First-principles data

crystal & space group & case & functional & remark & result & lab value \\
\hline
FeB & Pnma, No. 62 & (001)-plane biaxial strain: -1.5% & MACE-MPA-0 (machine-learned potential) & - & average volume per atom 8 Å3/atom & unstrained FeB (Pnma): volume 8.23 Å³/atom (300 K, diffraction) \\
FeF2 & P42/mnm & +2% uniaxial strain along [110], other dimensions held & DFT-PBEsol & not the ground state & net spin moment 1.3 μB/atom & FeF2 (amorphous): saturation moment per atom 1.3 μB (film, approximate; saturated at high field, below 21 K, magnetization) \\
MnCo$_2$ & P$\bar{3}$m1, No. 164 & - & DFT-PBEsol & - & density of states within about 0.2 eV of the Fermi energy 1.560 states/eV per atom; average electron speed at the Fermi level 2.830 10⁵ m/s & - \\
Y2Se3 & Pnma & -1% biaxial strain in the (001) plane & rev-vdW-DF2 & - & electron effective mass 0.41 m0 & - \\
rhombohedral LaCrO3 & - & - & DFT-PBEsol & - & maximum atom-resolved spin moment 2.486 μB & LaCrO3 (Pnma): ordered moment 2.45 μB (for Cr, 4.2 K) \\
cubic antiperovskite Ni$_3$ZnN & - & - & DFT-r2SCAN & doubtful: it includes the strain energy of another functional's geometry & formation energy from the elements -0.2 eV atom⁻¹ & - \\
WMoTe$_4$ & - & atomically thin sheet, strained +1.2% along both in-plane axes & DFT-PBE & - & valence band maximum below the vacuum level 4.9 eV & - \\
CaAl$_2$HfO$_6$ & Imm2, No. 44 & - & PET-OMAD-S (machine-learned potential) & - & average volume per atom 10 Å3/atom & - \\
NbTa$_3$Si$_4$ & Pmmm, No. 47 & under 10 GPa & DFT-r2SCAN & - & average volume per atom 15 Å3/atom & - \\
Ru5Pt3Ag2 & Cmmm & -3% uniaxial strain along [100] & DFT-PBE & - & average volume per atom 15 Å3/atom & - \\
InAlPAs & Pmm2 & on the lattice of InGaPAs & PET-OMat-S (machine-learned potential) & without LO-TO splitting & highest phonon wavenumber at q = 0 (without LO–TO splitting) 378 cm^-1 & - \\
CoPtPd$_2$Si$_4$ & Pm, No. 6 & +2% [010] uniaxial strain & DFT-PBEsol & - & average volume per atom 14 Å3/atom & - \\